Computed values

formula  space group  system  theory  volume [Å³ per atom]  expt.
monoclinic AgNCO  P2₁/m  -1% biaxial strain in the (001) plane  LDA  13  unstrained AgNCO (P21/m): volume 14.89 Å³/atom (diffraction)
trigonal HfSTe  P3̄m1  -  optB88-vdW  27  -
hexagonal SnTaSe₂  P6̄m2  -  LDA  22  -
monoclinic LuNaAs₂O₇  C2  -  r2SCAN  14  -
rhombohedral TiGe₃C₄  R3m  -  PET-OMat-S (machine-learned potential)  13  -
LiO8  F222  -  r2SCAN  10  -
rhombohedral PtIr  R3̄m  -  HSE06  15  -
fluorite-type Al₂Pt  Fm3̄m  -1.2% uniaxial strain along [111]  TPSS  17  unstrained Al2Pt (Fm-3m): volume 17.20 Å³/atom (diffraction)
orthorhombic Y₄AsBiSb₂  Cmmm  -  mBEEF  29  -
monoclinic Ga₃Al₃InP₄Sb₃  Cm  -  HSE06  24  -
tetragonal Si₃GeSn₂  I4̄m2  +2% biaxial strain in the (001) plane  LDA  25  -
tetragonal CrZrN  P4/nmm  -  HSE06  12  -
V2Cr3  I4/mmm  +1% biaxial strain in the (110) plane  r2SCAN  12  -
half-Heusler IrTaGe  -  +2% biaxial strain in the (110) plane  r2SCAN  18  -
monoclinic SnGe  C2/m  at 8 GPa  HSE06  26  -
trigonal GaAuTe₂  P3m1  -  r2SCAN+rVV10  29  -
Li3Ag2HgAt6  P31m  -  r2SCAN  40  -
Ge3Si7  R3m  -0.75% biaxial strain in the (0001) plane  PBEsol  21  -
hexagonal SnRu₃CaGe  P6̄m2  -  PET-OMat-S (machine-learned potential)  19  -
trigonal Nb₂Ta₃TiC₆  P3m1  -  r2SCAN  11  -
tetragonal BeCN₂  I4̄m2  +1.5% biaxial strain in the (001) plane  TM  10  -
HfSnS4  P-3m1  -  rev-vdW-DF2  22  -
Mg2Zr3In3  C222  -  PBEsol  22  -
tetragonal LaSrBa₁₀  I4/mmm  -  r2SCAN  61  -